Simulation summary

Task: estimate the r²SCAN+SOC result for Si4Ge3Sn (Pm).
Answer: ΔHf 0.1 eV atom⁻¹

Q: What does r²SCAN+D3(BJ)-ATM give for HfZr3O8 (C222)?
A: The volume is 14 Å³/atom.

Task: estimate the DFT (r2SCAN) result for Ga2Al5N7 (R3m) (remark: doubtful).
Answer: effective mass of electrons 0.30 m_0

Task: estimate the DFT (r2SCAN) result for γ-TiCu (P4/nmm) ([100]–[001] shear strain: +4.5%) (remark: without LO-TO splitting).
Answer: top zone-centre optical mode 316 cm⁻¹

Task: estimate the PET-MAD-S 1.6 (machine-learned potential) result for SrCaBeP2 (Cmc21).
Answer: lowest optical-branch frequency at the BZ center (negative for an imaginary mode) 93.13 cm⁻¹, direction-averaged lattice contribution to the thermal conductivity at 300 K 1.699 W/(m·K) and average κL at 300 K (isotopically pure) 1.703 W/(m·K)

Task: estimate the DFT (PBEsol) result for Rb2HfCl2I4 (C2/m) (+0.5% uniaxial strain along [100]) (remark: without LO-TO splitting).
Answer: top zone-centre optical mode 290 cm⁻¹

Q: What does DFT (r2SCAN) give for Mg2CdSe3 (Cc)?
A: The volume is 27 Å³/atom.

Q: What does DFT (PBEsol) give for Hg6SeTe5 (P3m1)?
A: The lowest optical-branch frequency at the BZ center (negative for an imaginary mode) is 14.99 cm⁻¹, the direction-averaged lattice contribution to the thermal conductivity at 300 K is 0.926 W/(m·K), the κL perpendicular to c at 300 K is 0.893 W/(m·K) and the average κL at 300 K (isotopically pure) is 0.927 W/(m·K).

Task: estimate the DFT (r2SCAN) result for Nb5TiCN5 (P3m1).
Answer: volume 11 Å³/atom

Q: What does DFT (r2SCAN) give for ZnS (P63mc) (at 10 GPa)?
A: The static dielectric constant is 8.
As measured, ZnS (phase not stated) at ambient pressure has a static permittivity of 8.3 (300 K).

Task: estimate the DFT (PBEsol) result for AuSO4 (I-4).
Answer: volume 14 Å³/atom
Experiment gives AuSO4 (Pbca) a volume of 14.71 Å³/atom (diffraction).

Task: estimate the DFT (LDA) result for NiCuTe (F-43m) (at 20 GPa).
Answer: DOS near EF (about ±0.2 eV) 0.394 states/eV per atom and mean Fermi speed 7.583 10⁵ m/s